Relaxed structures from a DFT study of Co on Nb's site in Nb2O5 (C2/c)

They can include metastable forms and reference structures, such as a clean host or a free molecule. Learned potentials proposed many of the starting structures, and made any amorphous part.

A periodic cell (CoNb19O50, charge -2), relaxed in r2SCAN with forces of up to 0.13 eV/Å left:
70
Lattice="6.3972 -7.3394 0.0298 -7.8231 -2.4465 5.3619 -4.9713 -7.3394 -5.4214" pbc="T T T"
Nb -0.511 -13.558 -4.083
O -5.169 -6.789 -4.07
Nb -3.538 -11.134 -4.031
Co -3.429 -6.092 -3.856
O -1.68 -15.065 -3.427
O -1.768 -10.139 -3.394
O 2.207 -12.005 -2.904
O -4.294 -9.536 -2.885
O -7.092 -10.076 -2.563
O -0.683 -12.53 -2.548
O -0.694 -7.601 -2.506
O -3.23 -6.944 -2.103
O -3.246 -11.914 -2.021
O 3.141 -9.417 -2.015
O -6.051 -12.674 -1.37
Nb -1.506 -11.072 -1.397
Nb 2.098 -10.994 -1.4
O 0.318 -10.308 -1.408
Nb -7.803 -8.516 -1.405
Nb -4.221 -8.5 -1.408
O -6.021 -7.789 -1.396
Nb -1.444 -6.057 -1.382
O 0.354 -5.339 -1.367
Nb 2.144 -6.054 -1.317
Nb -4.354 -13.636 -1.2
O -2.395 -14.306 -0.7
O -8.855 -11.863 -0.728
O -2.452 -9.423 -0.717
O 3.972 -6.972 -0.669
O -2.459 -4.522 -0.718
O -4.981 -10.025 -0.205
O 1.43 -7.613 -0.188
O -4.986 -5.166 -0.203
O -4.931 -14.991 -0.097
O 1.424 -2.712 -0.112
O -7.815 -14.395 0.129
O -7.791 -9.487 0.132
O -1.451 -7.05 0.142
O -1.434 -11.96 0.201
O -1.43 -2.151 0.171
O -10.342 -10.093 0.644
O -3.957 -2.809 0.639
O -3.955 -12.577 0.687
O -3.952 -7.665 0.67
O 2.457 -5.266 0.681
O -6.807 -11.723 1.281
Nb -8.666 -10.985 1.299
Nb -5.038 -11.043 1.304
O -0.35 -9.298 1.325
Nb -2.148 -8.62 1.321
O -6.76 -6.883 1.334
Nb -8.562 -6.185 1.308
Nb -4.989 -6.127 1.348
O -0.385 -4.447 1.303
Nb -2.162 -3.704 1.316
Nb 1.452 -8.567 1.372
O -9.576 -7.716 1.925
O -3.169 -10.141 1.982
O -3.172 -5.242 1.995
O -5.669 -9.505 2.51
O 0.728 -7.106 2.545
O -5.683 -4.62 2.564
O -2.135 -7.592 2.838
O -8.544 -5.194 2.852
O -4.656 -6.98 3.367
O -4.641 -2.101 3.367
Nb -2.885 -10.99 4.002
O -1.108 -10.234 3.995
Nb -2.852 -6.041 4.032
Nb -5.723 -3.577 4.107

A periodic cell (CoNb19O50, charge -2, atomic moments summing to 2 μB), relaxed in r2SCAN with forces of up to 0.17 eV/Å left:
70
Lattice="6.3972 -7.3394 0.0298 -7.8231 -2.4465 5.3619 -4.9713 -7.3394 -5.4214" pbc="T T T"
Nb -0.534 -13.546 -4.075
O -5.177 -6.787 -4.084
Nb -3.535 -11.133 -4.035
Co -3.46 -6.064 -3.894
O -1.68 -15.056 -3.42
O -1.76 -10.155 -3.395
O 2.12 -11.905 -2.879
O -4.284 -9.534 -2.893
O -7.087 -10.076 -2.557
O -0.68 -12.523 -2.538
O -0.706 -7.594 -2.519
O -3.24 -6.949 -2.088
O -3.247 -11.913 -2.02
O 3.144 -9.397 -2.003
O -6.04 -12.672 -1.376
Nb -1.497 -11.059 -1.387
Nb 2.084 -10.956 -1.368
O 0.296 -10.262 -1.369
Nb -7.806 -8.523 -1.399
Nb -4.23 -8.505 -1.405
O -6.023 -7.785 -1.398
Nb -1.46 -6.062 -1.38
O 0.347 -5.347 -1.371
Nb 2.138 -6.058 -1.318
Nb -4.34 -13.605 -1.225
O -8.828 -11.883 -0.753
O -2.397 -14.308 -0.702
O -2.455 -9.424 -0.716
O 3.974 -6.973 -0.665
O -2.464 -4.521 -0.714
O -4.978 -10.028 -0.202
O 1.435 -7.619 -0.188
O -4.992 -5.149 -0.191
O -4.938 -15.002 -0.146
O 1.429 -2.741 -0.13
O -7.81 -14.398 0.135
O -7.787 -9.49 0.138
O -1.44 -7.05 0.144
O -1.436 -11.961 0.204
O -1.422 -2.159 0.173
O -10.306 -10.187 0.602
O -3.956 -12.579 0.682
O -3.949 -7.667 0.669
O 2.464 -5.274 0.686
O -3.945 -2.795 0.68
O -6.791 -11.737 1.272
Nb -8.652 -11.007 1.299
Nb -5.032 -11.048 1.311
O -0.347 -9.299 1.337
Nb -2.147 -8.623 1.317
O -6.765 -6.89 1.329
Nb -8.565 -6.182 1.303
Nb -4.994 -6.13 1.348
O -0.378 -4.453 1.312
Nb -2.155 -3.713 1.325
Nb 1.452 -8.568 1.377
O -9.613 -7.702 1.918
O -3.162 -10.142 1.984
O -3.16 -5.253 1.988
O -5.673 -9.504 2.508
O 0.735 -7.081 2.53
O -5.669 -4.639 2.561
O -2.125 -7.602 2.836
O -8.551 -5.198 2.849
O -4.65 -6.99 3.366
O -4.642 -2.094 3.371
Nb -2.878 -10.987 4.011
O -1.098 -10.247 3.996
Nb -2.843 -6.06 4.028
Nb -5.71 -3.586 4.109

A periodic cell (CoNb19O50, charge -2, atomic moments summing to 3.9 μB), relaxed in r2SCAN with forces of up to 0.37 eV/Å left:
70
Lattice="6.3972 -7.3394 0.0298 -7.8231 -2.4465 5.3619 -4.9713 -7.3394 -5.4214" pbc="T T T"
Nb -0.584 -13.554 -4.062
Nb -3.534 -11.093 -4.062
O -5.278 -6.88 -4.055
Co -3.503 -6.071 -4.043
O -1.724 -15.058 -3.402
O -1.762 -10.151 -3.403
O 2.125 -11.951 -2.897
O -4.274 -9.533 -2.892
O -7.092 -10.068 -2.55
O -0.699 -12.517 -2.525
O -0.701 -7.617 -2.51
O -3.253 -11.908 -2.015
O 3.157 -9.418 -2.005
O -3.231 -6.969 -2.047
O -6.041 -12.688 -1.366
Nb -1.434 -11.02 -1.384
Nb 2.128 -10.994 -1.386
O 0.341 -10.251 -1.368
Nb -7.806 -8.512 -1.397
Nb -4.222 -8.496 -1.401
O -6.028 -7.786 -1.38
Nb -1.46 -6.07 -1.386
Nb -4.278 -13.482 -1.318
Nb 2.132 -6.06 -1.318
O 0.349 -5.351 -1.348
O -8.837 -11.89 -0.751
O -2.416 -14.306 -0.699
O -2.449 -9.428 -0.717
O 3.954 -6.978 -0.662
O -2.456 -4.522 -0.702
O -4.914 -14.98 -0.167
O -4.975 -10.036 -0.198
O 1.427 -7.623 -0.179
O -4.979 -5.159 -0.201
O 1.409 -2.74 -0.164
O -7.809 -14.413 0.143
O -7.801 -9.489 0.138
O -1.421 -11.946 0.184
O -1.44 -7.054 0.155
O -1.429 -2.169 0.172
O -10.321 -10.185 0.597
O -3.953 -12.583 0.688
O -3.954 -7.675 0.679
O 2.438 -5.262 0.684
O -3.946 -2.805 0.686
O -6.791 -11.743 1.27
Nb -8.637 -11.005 1.294
Nb -5.024 -11.044 1.315
O -0.356 -9.31 1.343
Nb -2.156 -8.612 1.322
O -6.756 -6.877 1.324
Nb -8.567 -6.176 1.321
Nb -4.991 -6.128 1.347
O -0.37 -4.449 1.336
Nb -2.149 -3.718 1.337
Nb 1.447 -8.603 1.362
O -3.172 -10.135 1.992
O -9.522 -7.688 1.978
O -3.152 -5.255 1.995
O -5.688 -9.516 2.514
O 0.705 -7.08 2.531
O -5.664 -4.626 2.546
O -2.132 -7.608 2.85
O -8.526 -5.159 2.846
O -4.652 -6.991 3.37
O -4.653 -2.085 3.373
Nb -2.873 -10.979 4.022
O -1.092 -10.226 4.012
Nb -2.855 -6.075 4.04
Nb -5.707 -3.58 4.089

A periodic cell (CoNb19O50, atomic moments summing to 1.8 μB), relaxed in r2SCAN with forces of up to 0.37 eV/Å left:
70
Lattice="6.3972 -7.3394 0.0298 -7.8231 -2.4465 5.3619 -4.9713 -7.3394 -5.4214" pbc="T T T"
Nb -0.546 -13.549 -4.05
Nb -3.524 -11.078 -4.102
O -5.167 -6.815 -4.029
Co -3.45 -6.084 -3.887
O -1.702 -15.044 -3.416
O -1.765 -10.148 -3.385
O 2.192 -12.017 -2.898
O -4.284 -9.536 -2.897
O -7.101 -10.074 -2.556
O -0.702 -12.504 -2.538
O -0.702 -7.612 -2.504
O -3.238 -6.94 -2.15
O -3.259 -11.893 -2.045
O 3.151 -9.435 -2.015
Nb -4.211 -13.385 -1.351
Nb -1.398 -10.976 -1.387
Nb 2.16 -11.005 -1.375
O 0.371 -10.259 -1.358
Nb -7.804 -8.534 -1.41
Nb -4.235 -8.51 -1.409
O -6.031 -7.785 -1.404
Nb -1.415 -6.067 -1.375
O 0.362 -5.332 -1.356
O -6.029 -12.754 -1.323
Nb 2.156 -6.064 -1.313
O -2.5 -14.354 -0.683
O -8.866 -11.868 -0.724
O -2.449 -9.423 -0.74
O 3.968 -6.976 -0.651
O -2.45 -4.53 -0.708
O -4.978 -10.048 -0.22
O 1.42 -7.593 -0.156
O -4.983 -5.169 -0.208
O 1.409 -2.707 -0.179
O -4.95 -15.078 0.034
O -7.797 -14.42 0.144
O -7.805 -9.489 0.134
O -1.461 -7.064 0.141
O -1.478 -11.976 0.151
O -1.425 -2.165 0.167
O -3.95 -2.812 0.633
O -4.002 -12.632 0.68
O -10.382 -10.093 0.664
O -3.957 -7.677 0.652
O 2.477 -5.246 0.696
O -6.813 -11.719 1.291
Nb -8.653 -10.986 1.294
Nb -5.036 -11.039 1.308
O -0.355 -9.301 1.324
Nb -2.161 -8.614 1.335
O -6.767 -6.877 1.311
Nb -8.56 -6.176 1.299
Nb -4.982 -6.138 1.337
O -0.359 -4.452 1.335
Nb -2.135 -3.722 1.328
Nb 1.448 -8.605 1.358
O -9.59 -7.737 1.94
O -3.179 -10.148 1.973
O -3.164 -5.245 1.999
O -5.678 -9.516 2.519
O -5.689 -4.609 2.528
O 0.696 -7.117 2.595
O -8.548 -5.186 2.832
O -2.146 -7.602 2.851
O -4.653 -6.98 3.369
O -4.648 -2.086 3.362
Nb -2.877 -10.98 4.014
O -1.102 -10.215 3.998
Nb -2.871 -6.065 4.049
Nb -5.719 -3.575 4.052

A periodic cell (CoNb19O50, atomic moments summing to 3.8 μB), relaxed in r2SCAN with forces of up to 0.24 eV/Å left:
70
Lattice="6.3972 -7.3394 0.0298 -7.8231 -2.4465 5.3619 -4.9713 -7.3394 -5.4214" pbc="T T T"
Nb -3.539 -11.076 -4.102
Nb -0.597 -13.537 -4.049
O -5.221 -6.833 -3.999
Co -3.471 -6.17 -3.929
O -1.718 -15.033 -3.396
O -1.766 -10.152 -3.388
O 2.161 -11.944 -2.891
O -4.29 -9.531 -2.905
O -0.705 -12.488 -2.535
O -7.098 -10.072 -2.541
O -0.698 -7.608 -2.515
O -3.244 -6.946 -2.169
O -3.259 -11.885 -2.049
O 3.166 -9.409 -2.012
Nb -1.386 -10.957 -1.375
Nb 2.164 -10.987 -1.379
Nb -7.809 -8.538 -1.395
Nb -4.246 -8.513 -1.411
O -6.04 -7.79 -1.381
Nb -1.417 -6.053 -1.395
O 0.361 -5.331 -1.354
Nb -4.196 -13.373 -1.35
O -6.02 -12.759 -1.315
O 0.363 -10.228 -1.338
Nb 2.153 -6.067 -1.327
O -2.503 -14.355 -0.679
O -8.851 -11.881 -0.735
O -2.459 -9.414 -0.746
O 3.962 -6.972 -0.653
O -2.452 -4.521 -0.709
O -4.972 -10.057 -0.222
O 1.421 -7.591 -0.161
O -4.983 -5.156 -0.208
O 1.411 -2.707 -0.182
O -4.98 -15.137 0.016
O -7.802 -14.424 0.144
O -1.469 -11.972 0.148
O -7.82 -9.5 0.149
O -1.463 -7.061 0.122
O -1.421 -2.159 0.174
O -10.338 -10.145 0.64
O -3.953 -7.676 0.638
O -3.987 -12.632 0.677
O 2.464 -5.247 0.695
O -3.942 -2.793 0.679
O -6.784 -11.749 1.289
Nb -8.607 -11.025 1.308
Nb -5.014 -11.044 1.314
O -0.362 -9.31 1.323
Nb -2.157 -8.605 1.324
O -6.765 -6.878 1.305
Nb -8.558 -6.172 1.312
Nb -4.982 -6.139 1.324
O -0.366 -4.447 1.336
Nb -2.147 -3.715 1.335
Nb 1.435 -8.599 1.36
O -3.171 -10.139 1.971
O -9.578 -7.715 1.953
O -3.159 -5.249 1.995
O -5.685 -9.515 2.504
O -5.683 -4.616 2.516
O 0.693 -7.118 2.6
O -2.138 -7.601 2.846
O -8.536 -5.17 2.837
O -4.652 -6.986 3.362
O -4.649 -2.086 3.367
Nb -2.866 -10.973 4.023
O -1.088 -10.217 4.021
Nb -2.859 -6.075 4.043
Nb -5.704 -3.587 4.043

A periodic cell (CoNb19O50, charge +2, atomic moments summing to 3.7 μB), relaxed in r2SCAN with forces of up to 0.55 eV/Å left:
70
Lattice="6.3972 -7.3394 0.0298 -7.8231 -2.4465 5.3619 -4.9713 -7.3394 -5.4214" pbc="T T T"
O -5.333 -6.918 -4.252
Nb -0.942 -13.369 -4.076
Nb -3.606 -10.908 -4.08
Co -3.193 -6.167 -3.716
O -1.714 -15.011 -3.406
O -1.732 -10.102 -3.391
O 2.314 -12.093 -2.903
O -4.272 -9.423 -2.933
O -0.702 -12.491 -2.513
O -7.105 -10.049 -2.529
O -0.641 -7.629 -2.448
O -3.218 -11.788 -2.098
O 3.182 -9.45 -2.038
O -3.17 -6.985 -1.997
Nb -4.132 -13.272 -1.432
Nb 2.229 -11.03 -1.39
Nb -1.351 -10.873 -1.36
O 0.439 -10.258 -1.379
Nb -7.814 -8.533 -1.389
O -6.039 -7.764 -1.409
Nb 2.172 -6.095 -1.419
O -5.996 -12.814 -1.282
Nb -4.258 -8.496 -1.341
Nb -1.335 -6.08 -1.287
O 0.404 -5.311 -1.325
O -2.602 -14.396 -0.673
O -8.861 -11.829 -0.713
O -2.42 -9.392 -0.714
O 3.933 -6.958 -0.712
O -2.406 -4.528 -0.69
O -4.939 -10.097 -0.266
O 1.437 -7.586 -0.186
O -4.942 -5.179 -0.234
O 1.413 -2.623 -0.2
O -1.475 -11.968 0.115
O -7.857 -14.367 0.173
O -7.808 -9.491 0.16
O -1.411 -2.135 0.178
O -1.393 -7.041 0.251
O -5.926 -15.937 0.445
O -3.997 -12.692 0.639
O -3.932 -2.801 0.633
O -10.29 -9.986 0.74
O -3.93 -7.701 0.659
O 2.395 -5.2 0.707
O -6.732 -11.786 1.312
Nb -4.946 -11.072 1.288
O -0.349 -9.338 1.302
Nb 1.419 -8.599 1.327
O -6.733 -6.866 1.278
Nb -8.51 -6.139 1.29
Nb -4.949 -6.143 1.311
Nb -2.163 -3.683 1.338
Nb -8.492 -11.02 1.355
Nb -2.136 -8.6 1.374
O -0.358 -4.396 1.371
O -3.175 -10.163 1.958
O -9.442 -7.744 1.992
O -3.153 -5.234 2.009
O -5.7 -9.512 2.413
O -5.685 -4.586 2.447
O 0.717 -7.099 2.577
O -8.526 -5.166 2.823
O -2.151 -7.626 2.909
O -4.643 -2.067 3.347
O -4.655 -6.961 3.358
Nb -2.859 -10.964 4.018
O -1.074 -10.244 3.962
Nb -2.86 -6.046 4.049
Nb -5.667 -3.598 3.965

A periodic cell (CoNb19O50, charge +4), relaxed in r2SCAN with forces of up to 0.47 eV/Å left:
70
Lattice="6.3972 -7.3394 0.0298 -7.8231 -2.4465 5.3619 -4.9713 -7.3394 -5.4214" pbc="T T T"
Nb -0.865 -13.402 -4.062
Nb -3.552 -10.923 -4.06
Co -3.054 -6.189 -3.991
O 1.393 -13.603 -3.87
O 1.993 -12.465 -3.37
O -1.752 -10.158 -3.375
O -1.714 -15.024 -3.339
O -4.307 -9.453 -2.94
O -0.751 -12.5 -2.507
O -7.06 -10.165 -2.527
O -0.65 -7.629 -2.49
O -3.164 -6.963 -2.152
O -3.258 -11.827 -2.015
O 3.153 -9.524 -2.039
Nb -7.742 -8.737 -1.489
O -6.131 -12.655 -1.376
Nb -1.431 -10.91 -1.356
O 0.386 -10.276 -1.43
Nb -4.245 -8.434 -1.402
O -6.063 -7.782 -1.431
Nb 2.114 -6.098 -1.352
Nb -4.363 -13.203 -1.33
Nb -1.399 -6.126 -1.336
O 0.356 -5.338 -1.342
Nb 2.168 -10.805 -1.011
O -8.915 -11.861 -0.715
O -2.457 -9.401 -0.726
O -2.474 -4.549 -0.683
O 3.955 -6.981 -0.647
O -2.847 -14.622 -0.528
O -4.225 -15.132 -0.272
O -5 -5.228 -0.329
O -4.958 -10.056 -0.247
O 1.396 -2.703 -0.207
O 1.435 -7.595 -0.146
O -7.848 -14.366 0.14
O -1.494 -12.015 0.124
O -7.832 -9.554 0.156
O -1.431 -7.066 0.212
O -1.475 -2.192 0.211
O -3.964 -7.695 0.63
O -4.002 -12.643 0.651
O -10.259 -10.116 0.686
O 2.452 -5.227 0.742
O -4.016 -2.782 0.673
O -6.8 -6.891 1.246
O -6.713 -11.828 1.299
Nb -4.969 -10.995 1.313
O -0.38 -9.332 1.346
Nb -8.529 -6.076 1.348
Nb -5.013 -6.15 1.258
Nb -2.047 -3.826 1.286
Nb -8.46 -11.088 1.35
Nb -2.175 -8.605 1.364
O -0.311 -4.511 1.381
Nb 1.307 -8.426 1.482
O -3.207 -5.244 1.938
O -3.172 -10.175 2.022
O -9.54 -7.691 2.018
O -5.735 -4.618 2.443
O -5.716 -9.527 2.477
O 0.65 -6.999 2.575
O -2.154 -7.611 2.883
O -8.5 -5.168 2.901
O -4.701 -6.984 3.339
O -4.635 -2.125 3.29
Nb -2.977 -6.093 4.014
Nb -5.694 -3.627 3.968
Nb -2.848 -10.953 4.066
O -1.086 -10.219 4.148

A periodic cell (CoNb19O50, charge -4, atomic moments summing to 2 μB), relaxed in r2SCAN with forces of up to 0.29 eV/Å left:
70
Lattice="6.3972 -7.3394 0.0298 -7.8231 -2.4465 5.3619 -4.9713 -7.3394 -5.4214" pbc="T T T"
Nb -0.568 -13.55 -4.087
O -5.301 -6.894 -4.072
Nb -3.552 -11.122 -4.022
Co -3.487 -6.13 -3.912
O -1.708 -15.061 -3.404
O -1.749 -10.143 -3.415
O 2.15 -11.932 -2.895
O -4.283 -9.517 -2.898
O -7.081 -10.064 -2.551
O -0.68 -12.527 -2.524
O -0.699 -7.603 -2.515
O -3.235 -11.871 -2.057
O 3.158 -9.411 -2.01
O -3.225 -6.987 -1.982
O -6.046 -12.642 -1.383
Nb -1.48 -11.064 -1.396
Nb 2.095 -10.989 -1.379
O 0.314 -10.266 -1.393
Nb -7.811 -8.51 -1.403
Nb -4.234 -8.517 -1.376
O -6.033 -7.783 -1.369
Nb -1.465 -6.061 -1.382
Nb 2.132 -6.056 -1.315
O 0.355 -5.358 -1.349
Nb -4.356 -13.612 -1.234
O -8.82 -11.883 -0.755
O -2.404 -14.291 -0.702
O -2.455 -9.43 -0.706
O 3.963 -6.971 -0.669
O -2.464 -4.509 -0.705
O -4.963 -14.984 -0.237
O -4.98 -10.043 -0.188
O 1.441 -7.633 -0.199
O -4.983 -5.157 -0.199
O 1.428 -2.719 -0.14
O -7.807 -14.397 0.136
O -7.785 -9.489 0.137
O -1.417 -11.946 0.199
O -1.422 -7.045 0.164
O -1.424 -2.152 0.167
O -10.293 -10.177 0.589
O -3.95 -12.588 0.674
O -3.95 -7.675 0.689
O 2.435 -5.262 0.671
O -3.947 -2.798 0.684
O -6.784 -11.747 1.273
Nb -5.022 -11.053 1.335
Nb -8.635 -11.003 1.291
O -0.357 -9.315 1.326
Nb -2.152 -8.61 1.302
O -6.757 -6.883 1.334
Nb -8.561 -6.185 1.316
O -0.384 -4.435 1.307
Nb -2.17 -3.693 1.32
Nb 1.431 -8.565 1.383
Nb -4.992 -6.122 1.366
O -3.173 -10.137 1.987
O -9.521 -7.685 1.972
O -3.148 -5.247 1.994
O -5.686 -9.51 2.501
O 0.728 -7.061 2.491
O -5.659 -4.631 2.549
O -2.119 -7.601 2.843
O -8.528 -5.17 2.853
O -4.641 -6.987 3.363
O -4.642 -2.083 3.369
Nb -2.876 -10.981 4
O -1.09 -10.23 3.995
Nb -2.835 -6.062 4.018
Nb -5.715 -3.591 4.121

A periodic cell (CoNb19O50, charge -3, atomic moments summing to 3 μB), relaxed in r2SCAN with forces of up to 0.26 eV/Å left:
70
Lattice="6.3972 -7.3394 0.0298 -7.8231 -2.4465 5.3619 -4.9713 -7.3394 -5.4214" pbc="T T T"
Nb -0.567 -13.553 -4.075
O -5.301 -6.899 -4.068
Nb -3.546 -11.125 -4.026
Co -3.487 -6.131 -3.93
O -1.71 -15.064 -3.404
O -1.751 -10.143 -3.413
O 2.139 -11.909 -2.903
O -4.28 -9.522 -2.896
O -7.086 -10.066 -2.55
O -0.675 -12.524 -2.521
O -0.698 -7.601 -2.513
O -3.232 -11.876 -2.045
O 3.156 -9.404 -2.006
O -3.223 -6.979 -1.994
O -6.048 -12.644 -1.39
Nb -1.485 -11.063 -1.392
Nb 2.09 -10.979 -1.389
O 0.312 -10.258 -1.386
Nb -7.808 -8.508 -1.398
Nb -4.226 -8.506 -1.393
O -6.029 -7.787 -1.365
Nb -1.461 -6.06 -1.377
Nb 2.134 -6.057 -1.322
O 0.354 -5.347 -1.35
Nb -4.353 -13.612 -1.24
O -8.821 -11.884 -0.759
O -2.396 -14.296 -0.698
O -2.454 -9.425 -0.704
O 3.958 -6.973 -0.676
O -2.459 -4.517 -0.707
O -4.96 -14.987 -0.249
O -4.976 -10.037 -0.193
O 1.437 -7.633 -0.204
O -4.981 -5.156 -0.197
O 1.427 -2.73 -0.133
O -7.81 -14.4 0.135
O -7.789 -9.488 0.136
O -1.417 -11.942 0.201
O -1.423 -7.049 0.162
O -1.425 -2.16 0.171
O -10.294 -10.194 0.587
O -3.95 -12.583 0.679
O -3.951 -7.673 0.692
O 2.434 -5.267 0.671
O -3.944 -2.793 0.686
O -6.784 -11.745 1.268
Nb -5.023 -11.054 1.318
Nb -8.638 -11.005 1.298
O -0.353 -9.315 1.337
Nb -2.147 -8.62 1.312
O -6.754 -6.883 1.331
Nb -8.568 -6.184 1.319
O -0.387 -4.436 1.308
Nb -2.172 -3.701 1.33
Nb 1.437 -8.559 1.377
Nb -4.995 -6.126 1.354
O -3.165 -10.137 1.988
O -9.518 -7.678 1.985
O -3.155 -5.253 1.991
O -5.681 -9.508 2.502
O 0.736 -7.056 2.482
O -5.66 -4.636 2.558
O -2.125 -7.603 2.838
O -8.53 -5.165 2.85
O -4.649 -6.99 3.366
O -4.649 -2.092 3.37
Nb -2.876 -10.982 4.016
O -1.094 -10.235 3.997
Nb -2.833 -6.06 4.031
Nb -5.711 -3.584 4.117

A periodic cell (CoNb19O50, charge -1, atomic moments summing to 0.9 μB), relaxed in r2SCAN with forces of up to 0.19 eV/Å left:
70
Lattice="6.3972 -7.3394 0.0298 -7.8231 -2.4465 5.3619 -4.9713 -7.3394 -5.4214" pbc="T T T"
Nb -0.529 -13.56 -4.068
Nb -3.532 -11.112 -4.059
O -5.163 -6.78 -4.074
Co -3.432 -6.058 -3.897
O -1.69 -15.062 -3.42
O -1.773 -10.149 -3.383
O 2.214 -11.998 -2.92
O -4.289 -9.546 -2.884
O -7.096 -10.081 -2.557
O -0.697 -12.518 -2.542
O -0.701 -7.608 -2.507
O -3.233 -6.94 -2.138
O -3.263 -11.937 -1.998
O 3.141 -9.424 -2.008
Nb -1.45 -11.027 -1.388
Nb 2.132 -10.998 -1.39
O 0.341 -10.29 -1.381
Nb -7.799 -8.528 -1.405
Nb -4.224 -8.499 -1.413
O -6.024 -7.786 -1.406
Nb -1.434 -6.065 -1.384
O 0.354 -5.338 -1.365
Nb -4.282 -13.519 -1.279
O -6.04 -12.721 -1.338
Nb 2.145 -6.059 -1.313
O -2.433 -14.332 -0.692
O -8.865 -11.867 -0.723
O -2.454 -9.425 -0.727
O 3.968 -6.971 -0.656
O -2.459 -4.527 -0.718
O -4.984 -10.028 -0.212
O 1.425 -7.61 -0.178
O -4.982 -5.169 -0.212
O -4.912 -15.032 -0.069
O 1.417 -2.717 -0.134
O -7.817 -14.4 0.142
O -7.798 -9.494 0.135
O -1.457 -7.056 0.139
O -1.441 -11.966 0.184
O -1.43 -2.158 0.173
O -3.955 -2.817 0.632
O -3.96 -12.576 0.697
O -10.362 -10.093 0.653
O -3.954 -7.669 0.661
O 2.463 -5.263 0.694
O -6.813 -11.724 1.289
Nb -8.66 -10.989 1.297
Nb -5.038 -11.037 1.302
O -0.353 -9.298 1.325
Nb -2.157 -8.616 1.33
O -6.764 -6.876 1.323
Nb -8.563 -6.169 1.308
Nb -4.99 -6.13 1.341
O -0.376 -4.455 1.322
Nb -2.148 -3.717 1.323
Nb 1.451 -8.593 1.359
O -9.584 -7.717 1.926
O -3.175 -10.139 1.984
O -3.171 -5.244 1.998
O -5.674 -9.508 2.517
O 0.716 -7.108 2.558
O -5.686 -4.617 2.553
O -2.141 -7.595 2.846
O -8.544 -5.19 2.853
O -4.655 -6.98 3.368
O -4.646 -2.095 3.362
Nb -2.884 -10.985 4.013
O -1.109 -10.231 3.996
Nb -2.871 -6.058 4.043
Nb -5.724 -3.571 4.085

A periodic cell (CoNb19O50, charge -1, atomic moments summing to 2.9 μB), relaxed in r2SCAN with forces of up to 0.22 eV/Å left:
70
Lattice="6.3972 -7.3394 0.0298 -7.8231 -2.4465 5.3619 -4.9713 -7.3394 -5.4214" pbc="T T T"
Nb -3.531 -11.086 -4.093
Nb -0.563 -13.552 -4.049
O -5.22 -6.824 -4.034
Co -3.483 -6.063 -3.924
O -1.711 -15.045 -3.399
O -1.763 -10.169 -3.388
O 2.103 -11.889 -2.879
O -4.279 -9.531 -2.903
O -0.711 -12.501 -2.519
O -7.088 -10.081 -2.54
O -0.713 -7.609 -2.521
O -3.261 -6.922 -2.165
O -3.274 -11.906 -2.026
O 3.163 -9.395 -2.006
Nb -1.392 -10.982 -1.385
Nb 2.149 -10.967 -1.363
Nb -7.803 -8.538 -1.396
Nb -4.233 -8.496 -1.418
O -6.031 -7.786 -1.4
Nb -1.437 -6.06 -1.405
O 0.35 -5.341 -1.367
Nb -4.215 -13.412 -1.32
O -6.021 -12.754 -1.325
O 0.345 -10.217 -1.32
Nb 2.143 -6.066 -1.317
O -8.828 -11.901 -0.758
O -2.469 -14.344 -0.681
O -2.456 -9.415 -0.749
O 3.964 -6.975 -0.652
O -2.459 -4.519 -0.711
O -4.971 -10.039 -0.217
O 1.423 -7.599 -0.16
O -4.989 -5.149 -0.2
O 1.406 -2.75 -0.194
O -4.956 -15.091 -0.007
O -7.786 -9.494 0.144
O -1.46 -7.056 0.118
O -7.813 -14.423 0.15
O -1.464 -11.964 0.164
O -1.421 -2.165 0.172
O -10.303 -10.221 0.586
O -3.951 -7.67 0.642
O -3.977 -12.611 0.685
O 2.454 -5.26 0.695
O -3.939 -2.792 0.7
O -6.79 -11.741 1.27
Nb -8.645 -11.011 1.287
Nb -5.034 -11.043 1.308
O -0.36 -9.303 1.326
Nb -2.163 -8.613 1.315
O -6.764 -6.88 1.309
Nb -8.56 -6.169 1.31
Nb -4.991 -6.125 1.339
O -0.364 -4.454 1.339
Nb -2.141 -3.724 1.338
Nb 1.439 -8.597 1.372
O -9.592 -7.701 1.94
O -3.169 -10.138 1.975
O -3.144 -5.261 1.988
O -5.684 -9.515 2.513
O -5.659 -4.631 2.537
O 0.696 -7.12 2.601
O -2.132 -7.612 2.839
O -8.537 -5.177 2.843
O -4.648 -6.999 3.364
O -4.641 -2.09 3.37
Nb -2.872 -10.976 4.022
O -1.089 -10.231 4.001
Nb -2.853 -6.09 4.043
Nb -5.706 -3.576 4.082
